Simulation summary

With B3LYP, we obtain for Cs5P5Se12 [P-4] a volume of 39.1 Å³ per atom. In experiments on it, the volume is 33.46 Å³/atom (292 K, diffraction). With r2SCAN+D4, we obtain for V4O7 [P-1] a volume of 9.9 Å³ per atom. Experimentally, V4O7 (P-1) has a volume of 10.04 Å³/atom (diffraction). Calculations on benitoite (TiBaSi3O9) with PBE0 yield a volume of 13.4 Å³ per atom. When TiBaSi3O9 (P-6c2) is measured, the volume is 13.31 Å³/atom (diffraction). Calculations on Sm2Ti2O5S2 [I4/mmm] with PBE+D3 yield a volume of 15.2 Å³ per atom. When it is measured, the volume is 15.22 Å³/atom (diffraction). Calculations on Ba3P3O10Cl [Pca21] with r²SCAN yield a volume of 16.7 Å³ per atom. Experimentally, Ba3P3O10Cl (Pca21) has a volume of 16.64 Å³/atom (293 K, diffraction). With r2SCAN+D3, we obtain for monoclinic zinc diarsenide a volume of 22.8 Å³ per atom. When it is measured, the volume is 23.29 Å³/atom (diffraction). With PBE0, we obtain for ZrLa2S5 [Pnma] a volume of 21.9 Å³ per atom. Experimentally, it has a volume of 21.71 Å³/atom (100 K, diffraction). With PBE, we obtain for double perovskite NbYbSr2O6 a volume of 14.2 Å³ per atom. Experiment gives it a volume of 13.83 Å³/atom (295 K, diffraction). Calculations on α-titanium aluminum carbide 312 with PBE yield a volume of 12.8 Å³ per atom. With r2SCAN+rVV10, we obtain for fluorite-type mercury(II) fluoride a volume of 14.0 Å³ per atom. When HgF2 (Fm-3m) is measured, the volume is 14.17 Å³/atom (diffraction). Calculations on Heusler AlVMn2 [Fm-3m] with r2SCAN+D4 yield a volume of 13.7 Å³ per atom. Calculations on monoclinic tungsten(VI) oxide [P2_1/c] with BEEF-vdW yield a volume of 14.2 Å³ per atom. Experimentally, it has a volume of 13.24 Å³/atom (diffraction).